Calculated properties

Q: What does r²SCAN give for a neutral Br-on-Cl antisite defect in cubic Na₆O₂BrCl (Fm-3m, No. 225) (40-atom host supercell, chemical potentials taken from the elemental phases)?
A: The ΔE_f is 0.20 eV.

Q: What does DFT-LDA give for a sheet of TlGaSSe (P3m1) (2 layers) (remark: doubtful)?
A: The ionization energy is 4.69 eV.

Task: estimate the HSE result for a neutral vanadium-on-Hf antisite defect (site 2 of 2) in triclinic Hf₂TiVO₈ (P1, No. 1) (36-atom simulation cell).
Answer: calculated energy gap between occupied and unoccupied states 2.785 eV, net spin magnetic moment per cell 4 μ_B and largest single-site spin moment (m_max) 0.788 μ_B

Q: What does GGA-PBE give for a (11-20) film of Cs₂O (thickness ≈ 8 Å, K substituted for the outermost Cs)?
A: The avg. NN distance r_NN is 2.539 Å, the thickness t measured between outermost atomic centres is 6.400 Å and the nearest-neighbour separation between a substitutional atom and the host film is 2.432 Å.

Q: What does GGA-PBE give for Na2TaAsO6 (R-3)?
A: The G_VRH is 95.41 GPa, the isotropic Young's modulus in the Voigt–Reuss–Hill (VRH) scheme is 238.8 GPa, the single-crystal elastic constant C11 is 308.6 GPa, the single-crystal elastic constant C12 is 86.32 GPa, the single-crystal elastic constant C13 is 87.72 GPa and the single-crystal elastic constant C33 is 298.5 GPa.

Q: What does r²SCAN give for cubic Laves phase CaIr₂?
A: The density of states within about 0.4 eV of the Fermi energy is 0.806 states/eV per atom.

Task: estimate the DFT-LDA result for monoclinic InGaSe₂ (Cm, No. 8) (remark: doubtful: it includes the strain energy of another functional's geometry).
Answer: formation enthalpy -0.49 eV/atom

Q: What does GGA-PBEsol give for orthorhombic La₂Zn₆Sn₂Ge (Amm2, No. 38)?
A: The mean atomic volume is 20.4 Å³/atom.

Task: estimate the GGA-PBEsol result for the (0001) surface of α-quartz SiO2 (P3221) (10.9 Å film).
Answer: avg. NN distance r_NN 1.597 Å, distance between the top and bottom atomic planes of the slab 9.989 Å and shortest nearest-neighbor distance 1.519 Å

Task: estimate the GGA-PBEsol result for trigonal NiCuAl₃ (P-3m1, No. 164).
Answer: formation enthalpy -0.42 eV/atom

Q: What does PET-MAD-S 1.6 (machine-learned potential) give for Zr2Ti3N5 (C2/m)?
A: The formation enthalpy is -1.93 eV/atom.

Task: estimate the optB88-vdW result for a (100) slab of C54 TiGe₂ (6.3-Å-thick slab).
Answer: electron work function 4.23 eV

Q: What does optB88-vdW give for a (110) slab of tetragonal AuGaAl (P4mm, No. 99) (12.9-Å-thick slab)?
A: The calculated E_g is 0.00 eV.

Task: estimate the PET-OMat-S (machine-learned potential) result for a (10-10) slab of rhombohedral Sr₄SSe₃ (R-3m, No. 166) (6.3-Å-thick slab).
Answer: surface energy γ 0.83 J m⁻²

Task: estimate the PBE0 result for a Mg-on-In substitution (next to 1 In and 3 S) in trigonal In₂Ga₂STe₃ (P3m1, No. 156) (with 12.5% magnesium) (remark: doubtful: the cells may be in different spin or electronic states, so their differences needn't come from the stated change).
Answer: calculated largest eigenvalue gap in the neighborhood of the Fermi level 1.001 eV

Q: What does GGA-PBEsol give for monoclinic RuCoNi₂ (Cm, No. 8)?
A: The total magnetic moment per atom is 0.53 μB per atom.

Task: estimate the PW91 result for a sheet of Cr₂BrCl₅ (remark: doubtful).
Answer: electron affinity χ 4.94 eV

Q: What does PET-OMat-S (machine-learned potential) give for a (11-20) slab of α-LiAlO₂ (4.2-Å-thick slab)?
A: The surface energy γ is 2.12 J m⁻².

Task: estimate the GGA-PBE result for the neutral O vacancy (site 1 of 3) in monoclinic GeSi₂O₆ (C2, No. 5) (36-atom host supercell, chemical potentials taken from the elemental phases) (remark: doubtful: it includes the strain energy of another functional's geometry).
Answer: ΔE_f 3.79 eV

Task: estimate the GGA-PBEsol result for a (010) slab of monoclinic Ti₅VC₆ (C2/m, No. 12) (9.0-Å-thick slab).
Answer: electron work function 3.73 eV

Q: What does GGA-PBE give for a (110) slab of L10 NiMn (6.1-Å-thick slab)?
A: The total magnetic moment per atom is 2.21 μB per atom.

Q: What does PET-OMat-S (machine-learned potential) give for a (100) slab of monoclinic Nb₅V₂ (C2/m, No. 12) (4.6-Å-thick slab)?
A: The surface energy γ is 2.13 J m⁻².

Task: estimate the GGA-PBE result for a neutral Sb-on-As antisite in BAlAsSb (Pmm2) (32-atom cell, from the pure elements) (remark: doubtful: it includes the strain energy of another functional's geometry).
Answer: ΔE_f 0.73 eV

Q: What does MACE-MPA-0 (machine-learned potential) give for the neutral Al vacancy in Cu2Sb-type MnAlGe (24-atom host supercell, chemical potentials taken from the elemental phases)?
A: The ΔE_f is 1.72 eV.

Q: What does GGA-PBEsol give for tetragonal BaO₂?
A: The lattice parameter a is 3.773 Å and the cell length c is 6.752 Å.
Experimentally, it has a = 3.78 Å (diffraction).

Q: What does GGA-PBEsol give for an Y-on-Hf substitution (site 2 of 2) in monoclinic Hf₂ZrTiSi₄ (Pm, No. 6) ((001) biaxial strain ε_∥ = +4.5% (ordered-cell indexing), 12.5% Y)?
A: The lattice parameter a is 5.407 Å, the b lattice parameter is 3.895 Å, the cell length c is 6.601 Å, the average distance from the impurity site to the 7 nearest atoms is 2.805 Å and the volumetric strain based on volume per atom is 0.999 %.

Task: estimate the GGA-PBEsol result for a (110) slab of orthorhombic Fe₂PtNi (Pmmm, No. 47) (4.2-Å-thick slab).
Answer: avg. NN distance r_NN 2.434 Å, distance between the top and bottom atomic planes of the slab 2.154 Å and shortest nearest-neighbor distance 2.393 Å

Task: estimate the GGA-PBEsol result for the neutral Pb vacancy in cubic perovskite PbSnO₃ (Pm-3m, No. 221) (40-atom host supercell, chemical potentials taken from the elemental phases).
Answer: ΔE_f 4.41 eV

Task: estimate the GGA-PBEsol result for a sheet of TiVS₂Se₂.
Answer: lattice parameter a 3.294 Å, b lattice parameter 5.714 Å, avg. NN distance r_NN 2.401 Å, thickness t measured between outermost atomic centres 3.214 Å and mean bond length at the V site for 6-fold coordination 2.436 Å

Q: What does mBJ give for orthorhombic RbAlHf₂S₄O₂ (Cmmm, No. 65)?
A: The average electron effective mass is 0.35 m_0.

Task: estimate the PET-MAD-S 1.6 (machine-learned potential) result for monoclinic Y₃ScGaInN₆ (Cm, No. 8).
Answer: mean atomic volume 13.0 Å³/atom

Q: What does rSCAN give for rhombohedral LiCo₃Fe₃Si₄ (R3m, No. 160)?
A: The density of states within about 0.4 eV of the Fermi energy is 0.570 states/eV per atom, the spin polarization near the Fermi level is -43.43 % and the largest single-site spin moment (m_max) is 2.131 μ_B.